According to GGA-PBEsol, the GeMoSi(110) surface in I4mm (film 6.9 angstroms in thickness) has a surface energy σ of 2.2 J/m2.
At the GGA-PBEsol level, Sb$_{2}$Ta in C2/m shows an a-axis length of 10.24 Å, a b-axis lattice constant of 3.634 Å, a unit-cell parameter c of 8.284 Å, a ρ of 10.61 g cm⁻³, a mean NN distance of 2.840 Å and a β (conventional cell) of 120.4 deg. When it is measured, a = 10.22, b = 3.64, c = 8.29 Å (powder, X-ray diffraction, on the paper's own axes).